At the HSE06 level, MgInAlO4 (space group P4122) shows a calculated band-gap energy of 4.16 eV.
At the HSE06 level, hexagonal potassium bismuthide (space group P63/mmc, hexagonal) shows a calculated band-gap energy of 0.54 eV.
At the HSE06 level, ordered Sb2Se2.25S0.75 (space group P-1, triclinic) shows a calculated band-gap energy of 1.48 eV.
At the HSE06 level, PbGa2Br4 (space group Cmmm) shows a calculated band-gap energy of 1.82 eV.
According to r2SCAN+U, cesium lanthanum plutonium oxide (Cs3La3PuO8) (space group R-3m, rhombohedral) has a calculated band-gap energy of 1.88 eV.
At the r2SCAN+rVV10 level, tungsten ditelluride (space group Pmn21, orthorhombic) shows a calculated band-gap energy of 0.00 eV. In experiments on WTe2 (1T' monolayer, Pmn21), the band gap is 0.06 eV (monolayer, film, doped, ARPES).
At the HSE06 level, zinc niobium telluride (ZnNb4Te8) (space group F-43m, cubic) shows a calculated band-gap energy of 0.52 eV.
According to HSE06, C12H16N6O10 (space group P-1) has a calculated band-gap energy of 4.05 eV.
At the HSE06 level, nickel trifluoride (space group C2, monoclinic) shows a calculated band-gap energy of 2.11 eV.
At the r2SCAN+U level, copper indium gallium oxide (CuInGaO4) (space group R3m, rhombohedral) shows a calculated band-gap energy of 0.24 eV.
According to r2SCAN, Cu5Au5Al2 intermetallic (space group C2/m, monoclinic) has a calculated band-gap energy of 0.00 eV.
According to HSE06, silver nickel neptunium oxide (AgNiNpO6) (space group P-31c, trigonal) has a calculated band-gap energy of 0.19 eV.
At the r2SCAN level, vanadium gallium carbide (V2GaC) (space group R3m, rhombohedral) shows a calculated band-gap energy of 0.00 eV.
According to HSE06, C7H12O6 (space group P21, monoclinic) has a calculated band-gap energy of 6.03 eV.
At the HSE06 level, iron tantalum selenide (FeTaSe2) (space group P21/c, monoclinic) shows a calculated band-gap energy of 0.00 eV.
According to HSE06, molybdenum sulfide (Mo15S19) (space group P63/m, hexagonal) has a calculated band-gap energy of 0.00 eV.
According to HSE06, neodymium tantalum oxide (Nd3TaO7) (space group Cmcm, orthorhombic) (remark: 4f levels left out) has a calculated band-gap energy of 5.13 eV.
At the r2SCAN level, Co7Al12 intermetallic (space group P-1, triclinic) shows a calculated band-gap energy of 0.00 eV.
At the HSE06 level, sodium strontium ruthenium oxide (NaSr3RuO6) (space group R-3c, rhombohedral) shows a calculated band-gap energy of 2.93 eV.
At the HSE06 level, BaCoP (space group Cmce) shows a calculated band-gap energy of 0.00 eV.
At the r2SCAN+rVV10 level, ordered HgSe0.8S0.2 (space group R3m, rhombohedral) shows a calculated band-gap energy of 0.00 eV.
According to HSE06, potassium sodium tungsten oxide (KNa3WO5) (space group C2/m, monoclinic) has a calculated band-gap energy of 5.37 eV.
At the HSE06 level, rubidium thallium aluminum antimonide (Rb2TlAlSb2) (space group Ibam, orthorhombic) shows a calculated band-gap energy of 0.36 eV.
At the HSE06 level, hafnium titanium palladium antimonide (HfTi2Pd4Sb4) (space group I-42m, tetragonal) shows a calculated band-gap energy of 0.97 eV.